bcc indium metal (110) surface, 10.8 Å film
functional: PBEsol+SOC
calculated band gap: 0.00 eV
experiment: bulk In (I4/mmm): band gap 0 eV (a metal, no gap)

InAlGa₂As₄ in P4̄2m
functional: HSE
calculated band gap: 1.09 eV

Cd₃SeS₂ (110) surface in Cmc2₁, 18.8 Å film
functional: DFT-LDA
calculated band gap: 1.11 eV

ordered PbS₀.₅Se₀.₅ (100) surface in Pmn2₁, 8.6 Å film
functional: r²SCAN
calculated band gap: 1.27 eV
experiment: bulk PbS0.5Se0.5 (alloy, Fm-3m): band gap 0.33 eV (300 K)